Formula; Space group; Case; Theory; Remark; Result; lab value
C2GeSn3; No. 156; (11-20) facet, film 7.6 angstroms in thickness; PBE; -; ionization potential 4.4 eV; -
VSe2; P-3m1; sheet, 1 layer; PBE+D3(BJ); not the ground state; "mean nearest-neighbour (NN) spacing 2.480 Å; thickness between the outermost atoms 3.186 Å; unit cell dimension a 3.292 Å"; -
LuCuNI; P3m1; (11-20) surface, 7.4 Å film; PBEsol; -; CBM depth below vacuum 2.6 eV; -
orthorhombic GeS; Pnma; sheet, 1 layer; PBE0@PBE; -; CBM depth below vacuum 2.7 eV; GeS (Pnma): electron affinity 4.11 eV (photoemission ionisation energy minus band gap)
Ge2STe; No. 8; -; PET-OMat-S (machine-learned potential); -; heat of formation -0.1 eV/atom; -
B2 CoFe; Pm-3m; -; SevenNet-0 (machine-learned potential); -; atomic volume 12 Å³/atom; volume 11.66 Å³/atom (diffraction)
HfZrO4; P21/m; (010) surface, 5.4 Å film; PBE; -; calculated min. direct gap 3.719 eV; -
SnWO5; Pmc21; -; PBEsol; -; me* 1.28 mₑ; -
O4TiV; No. 113; (100) facet, film 9.2 angstroms in thickness; PBE; -; surface energy 0.5 J m-2; -
HfPtSi; Pnma; neutral Si-on-Hf antisite, 24-atom cell; PBE; -; calculated energy separation between the highest filled and lowest empty states 0.000 eV; -
half-Heusler CuMgSn; -; B(i)[0], 24 atoms/cell; PBEsol; -; D(E) averaged from about 0.4 eV below to about 0.4 eV above EF 0.306 states/eV per atom; -
Hg2SeTe; P3m1; (11-20) surface, 8.9 Å film; LDA; -; CBM depth below vacuum 4.6 eV; -